## cubic Mg2Sn
r2SCAN results
mean atomic volume: 25.6 Å^3/atom
measured: volume = 25.73 Å³/atom (diffraction)

## monoclinic LaO4Ta, -0.5% uniaxial strain along [010]
LDA results
remark: doubtful
average electron effective mass: 0.96 m0

## monoclinic AlAs2B4N3 (Cm), at 3 GPa
GW (G₀W₀@PBEsol) results
theoretical Eg: 0.60 eV

## rutile F2Zn, -1.5% uniaxial strain along [001]
PBE+D3 results
remark: doubtful
harmonic mean of the directional hole effective masses: 3.070 m0